{"formula": "diamond cubic Sn", "xc": "OFR2", "polycrystalline shear modulus G [GPa]": 24.4, "orientation-averaged Young's modulus [GPa]": 57.7, "effective isotropic Poisson ratio": 0.184, "elastic stiffness coefficient c11 [GPa]": 52.7, "elastic stiffness coefficient c12 [GPa]": 19.3, "elastic stiffness coefficient c13 [GPa]": 19.3, "measured": "C11 = 69 GPa (inelastic neutron scattering), C12 = 29 GPa (diamond); Sn (I41/amd): shear modulus = 20.8 GPa; Sn (body-centred tetragonal, I41/amd): Young's modulus = 55 GPa; Sn (tetragonal, I41/amd): Poisson's ratio = 0.33 (298 K)"}
{"formula": "skutterudite Os4CeP12", "xc": "AM05", "polycrystalline shear modulus G [GPa]": 125, "orientation-averaged Young's modulus [GPa]": 310, "effective isotropic Poisson ratio": 0.235, "elastic stiffness coefficient c11 [GPa]": 368, "elastic stiffness coefficient c12 [GPa]": 108, "elastic stiffness coefficient c13 [GPa]": 108}